Computed values

ordered Ga0.25Al0.75P0.25Sb0.75 (R3m, No. 160) | PBEsol+D3(BJ) | mean atomic volume: 26.2 Å^3/atom
NiAs-type CuSn, ε_biax = +2% in the (0001) plane | r2SCAN+SOC | mean atomic volume: 19.1 Å^3/atom; vs measured: unstrained CuSn (P63/mmc): volume 19.33 Å³/atom (diffraction)
Ca2SrN2 (P-3m1, No. 164) | SevenNet-0 (machine-learned potential) | mean atomic volume: 19.0 Å^3/atom
Hf3N2 (C2/m) | r2SCAN+D3(BJ) | mean atomic volume: 13.7 Å^3/atom
Ag2CaGe2 (I4/mmm, No. 139) | PBEsol | mean atomic volume: 19.8 Å^3/atom; vs measured: volume 20.49 Å³/atom (diffraction)
MgTiPdIn (F-43m) | PBEsol | mean atomic volume: 17.3 Å^3/atom
Hf3InN (Pm-3m) | SCAN | mean atomic volume: 17.4 Å^3/atom
In3AlNP3 (Cm) | r2SCAN | mean atomic volume: 21.2 Å^3/atom
Ti2SiN (P63/mmc, No. 194) | PBEsol | mean atomic volume: 12.0 Å^3/atom
Sn3Pb5 (R3m, No. 160) | AM05 | mean atomic volume: 40.0 Å^3/atom
PbHg3S3Te (Pmn21, No. 31) | PET-OMat-S+D3(BJ) (machine-learned potential) | mean atomic volume: 27.3 Å^3/atom
VNi (P21/m), +0.8% uniaxial strain along [010] | OFR2 | mean atomic volume: 11.6 Å^3/atom
PbGe (P63mc, No. 186) | r2SCAN | mean atomic volume: 31.9 Å^3/atom
InAuTi4C2 (P-6m2, No. 187) | r2SCAN | mean atomic volume: 14.4 Å^3/atom
WTa2S5Te (P3m1) | LDA | mean atomic volume: 18.6 Å^3/atom
Hg4PbTe5 (Imm2, No. 44) | HSE06 | mean atomic volume: 37.7 Å^3/atom
HfBi2SrO6 (R3, No. 146), at 3 GPa | HSE06 | mean atomic volume: 15.2 Å^3/atom
SnZn2Ge2O8 (C2/m, No. 12) | PBEsol | mean atomic volume: 11.0 Å^3/atom
BiYO4 (P2/c, No. 13) | PET-OMat-S+D3(BJ) (machine-learned potential) | mean atomic volume: 13.3 Å^3/atom
AlWO4 (Cmmm, No. 65), ε_biax = +1.2% in the (010) plane | MACE-MPA-0 (machine-learned potential) (remark: doubtful: it relaxed to a cell whose proportions differ from the given one's by over 8%) | mean atomic volume: 10.8 Å^3/atom; vs measured: unstrained AlWO4 (C2/m): volume 9.78 Å³/atom (diffraction)
ordered Ga0.25Al0.75As (Pmm2, No. 25) | MN15 | mean atomic volume: 22.5 Å^3/atom
Mo5Nb2Ta (I4/mmm, No. 139) | PBEsol | mean atomic volume: 16.1 Å^3/atom
2H delafossite copper aluminum oxide | optB88-vdW | mean atomic volume: 10.2 Å^3/atom; vs measured: volume 9.99 Å³/atom (diffraction)
ThLi2Rb2O4 (C2/m, No. 12) | LDA | mean atomic volume: 16.2 Å^3/atom
BeZnTe2 (P-4m2) | PBEsol | mean atomic volume: 24.9 Å^3/atom
TiAg2Li2Se4 (C222, No. 21) | r2SCAN+rVV10 | mean atomic volume: 25.8 Å^3/atom
AlGa2BN4 (R3m, No. 160) | r2SCAN+SOC | mean atomic volume: 9.8 Å^3/atom
Y2Sc2Se3S (Pm), -3% biaxial strain in the (001) plane | HSE06 | mean atomic volume: 20.6 Å^3/atom
In2Ru (Fddd, No. 70), at 3 GPa | r2SCAN | mean atomic volume: 17.9 Å^3/atom
eta-Sn4Au (Ccce, No. 68), under uniaxial strain of +3% in the [100] direction | MACE-MPA-0 (machine-learned potential) | mean atomic volume: 26.4 Å^3/atom; vs measured: unstrained Sn4Au (Aea2): volume 24.84 Å³/atom (diffraction)
ordered Si1.5Ge0.5C3 (Cm, No. 8), ε_biax = -0.75% in the (100) plane | PET-MAD-S 1.6 (machine-learned potential) | mean atomic volume: 10.0 Å^3/atom
Sc3CoN (Pm-3m, No. 221) | PBEsol | mean atomic volume: 15.7 Å^3/atom